First-principles data

mBJ gives a neutral Si vacancy in stishovite (SiO2) in P42/mnm (24-atom cell) a M_tot per cell of 4 Bohr magnetons and a largest local magnetic moment (spin contribution) of 0.611 Bohr magnetons. HSEsol predicts that the ordered Cd0.6Zn0.4S(010) surface in Cm, #8 (film 6.0 angstroms in thickness) has an IP of 6.6 eV. PBEsol predicts that Pb replacing Ge (Pb_Ge) (next to 4 Si) in ordered Si0.5Ge0.5 in P-3m1, #164 (1 of 16 replaced) has an energy of substitution of 1.2 eV. PET-MAD-S 1.6 (machine-learned potential) gives the (10-11) facet of Ba2N (dibarium nitride) in R-3m, #166 (film 16.8 angstroms in thickness) a surface energy γ of 0.3 J m-2. LDA gives the (11-20) facet of lithium niobite (LiNbO2) (film 5.7 angstroms in thickness) a calculated electronic band gap of 0.0 eV. r²SCAN predicts that MgCaGe in F-43m, #216 has a lowest optical phonon frequency at Γ (imaginary shown as negative) of 207.4 cm^-1. PBE gives the (100) surface of KH2N in P42/ncm (12.4 Å film) (remark: doubtful: it includes the strain energy of another functional's geometry) a surface energy γ of 0.0 J m-2. optB86b-vdW gives the (010) surface of Ta2O5 in Pmmn (19.7 Å film) an IP of 5.8 eV. PET-MAD-S 1.6+D3(BJ) (machine-learned potential) gives ordered Ga0.25Al0.75Sb in R3m, #160 a ΔHf of -0.2 eV atom⁻¹. PBE gives fcc palladium (remark: doubtful) a density of electronic states g(E) within roughly 0.4 eV on either side of the Fermi level of 1.605 states/eV per atom. PBE0@PBE predicts that a 2D sheet of ordered In0.5Ga0.5Se in R3m, #160 (thickness of 3 layers) has a calculated lowest direct band-gap energy E_dir of 1.966 eV. PBE gives the (111) surface of Fe in Fm-3m (9.8 Å film) (remark: doubtful: it includes the strain energy of another functional's geometry) a surface energy γ of 2.8 J m-2. Experimentally, Fe (δ, Im-3m) has a mean surface energy of 2.22 J/m² (high temperature, printed temperature unit doubtful). LDA predicts that a (11-20) film of Al2CTe (about 7 Å thick (on the ordered crystal's own axes)) has an E_vac − E_CBM of 4.0 eV. PBE+D3(BJ) predicts that Sb replacing Se (Sb_Se) (site 3 of 4) in ordered W0.5Mo0.5SeTe in Pm, #6 (12.5% Sb substitution) has a density of electronic states g(E) within roughly 0.4 eV on either side of the Fermi level of 0.315 states/eV per atom. PBE predicts that ordered Sn0.125Ge0.875 in P-43m, #215 has a bulk modulus B0 of 54 GPa. PBE predicts that the Ag2BaAs2(100) surface in I4/mmm, #139 (film 9.0 angstroms in thickness) (remark: doubtful: it includes the strain energy of another functional's geometry) has a surface energy γ of 0.8 J m-2. PBEsol gives the (101) surface of ThCr2Si2-type BaRu2As2 in I4/mmm (4.0 Å film) an IP of 4.0 eV. PBEsol predicts that Pr2O2Se (praseodymium oxyselenide) in P-3m1, #164 has a V/N of 18 Å3/atom. In the lab, it shows a volume of 19.66 Å³/atom (diffraction). PBEsol predicts that the (010) facet of Ta3N5 (tritantalum pentanitride) in Cmcm, #63 (film 10.2 angstroms in thickness) has a mean nearest-neighbor separation of 1.948 Å, a slab thickness between the outermost nuclei of 9.257 Å and a closest atom–atom distance of 1.863 Å. HSE06@PBE predicts that ordered W0.5Mo0.5Se1.25Te0.75 in P3m1, #156 has a calculated largest energy gap near the Fermi level of 0.812 eV and a calculated E_gap (HOMO-LUMO) of 0.812 eV. SCAN predicts that a 2D sheet of CdSbSe3 has an IP of 6.0 eV. PBE gives the TaZr2C3(001) surface in I4/mmm, #139 (film 13.8 angstroms in thickness) a density of electronic states g(E) within roughly 0.2 eV on either side of the Fermi level of 0.185 states/eV per atom. r²SCAN gives a neutral P interstitial (P_i) in Al5GaP3As3 in P3m1, #156 (supercell of 48 atoms) (remark: doubtful) a largest local magnetic moment (spin contribution) of 0.173 Bohr magnetons. PBE+D3(BJ) predicts that a 2D sheet of As2Se3 (diarsenic triselenide) in C2/m, #12 (layer number N = 1) has a hole effective mass (harmonic mean over directions) of 0.397 m_e.